## InSbS3 (C2/m)
PBE+D3(BJ) results
average nearest-neighbor distance at the 5-coordinate In site: 2.590 Å

## brucite-type H2CdO2, -1% uniaxial strain along [0001]
PBE+D3(BJ) results
unit-cell edge length a: 3.558 Å
c-axis lattice parameter: 4.537 Å
volumetric mass density: 4.887 g/cm³
mean distance to the closest neighbouring atom: 1.247 Å
minimum first-shell coordination distance d_min of Cd: 2.331 Å
maximum first-shell Cd–neighbour separation r_max: 2.331 Å
lab value: unstrained H2CdO2 (P-3m1): density = 4.79 g/cm³ (given as specific gravity); unstrained H2CdO2 (brucite, P-3m1): a = 3.47 Å

## InAl5N6 (P3m1), on the lattice of InGa5N6
TPSS results
average electron effective mass: 0.27 m₀

## InGa2AsSb2 (I-4m2)
PET-MAD-S 1.6 (machine-learned potential) results
second-order elastic constant C44: 35.53 GPa

## Hf2Au (I4/mmm), +4.5% biaxial strain in the (001) plane, other dimensions held
PET-OMat-S (machine-learned potential) results
remark: without LO-TO splitting
highest phonon wavenumber at q = 0 (without LO–TO splitting): 141 cm-1

## Y3CrCu5 (R-3)
PBE results
unit-cell edge length a: 8.087 Å
c-axis lattice parameter: 17.77 Å

## Pt2Mo-type MoNi2
PBEsol results
density of states within about 0.2 eV of the Fermi energy: 0.706 states/eV per atom
mean magnitude of the group velocity on the Fermi surface: 3.875 10⁵ m/s

## HgPbSSe (P3m1)
HSE06@PBE results
calculated Eg^dir: 1.240 eV

## Sr2ScNbO6 (I4/m)
revTPSS results
formation energy: -3.10 eV per atom

## AsSI (Pnma), -2% biaxial strain in the (001) plane
rev-vdW-DF2 results
calculated Eg^dir: 1.440 eV

## ZrN (Fm-3m), on the lattice of NbN
PET-OMat-S (machine-learned potential) results
aggregate compressional wave velocity VP: 8.613 km/s
polycrystalline transverse sound velocity: 4.539 km/s
θD from the mean sound velocity: 678.3 K
lab value: unstrained ZrN (Fm-3m): Debye temperature = 515 K (calorimetric, heat capacity)

## MnRu3 (P4/mmm)
PBE results
magnetization M: 0.00 Bohr magnetons per atom

## Al5P3As2 (I-4m2), -0.75% biaxial strain in the (110) plane
r2SCAN results
static εr: 9.7

## BN (P-6m2), -1.5% uniaxial strain along [11-20]
GFN1-xTB (tight binding) results
calculated Eg^dir: 4.013 eV
lab value: BN (hexagonal (h-BN), P63/mmc): smallest direct gap = 6.4 eV (film, 300 K, photocurrent spectroscopy)

## Si2GeSn (Cm), +1% uniaxial strain along [100]
r2SCAN results
density of states within about 0.4 eV of the Fermi energy: 0.104 states/eV per atom

## Ga2Al2N3P (P3m1)
PBE results
density of states within about 0.2 eV of the Fermi energy: 0.052 states/eV per atom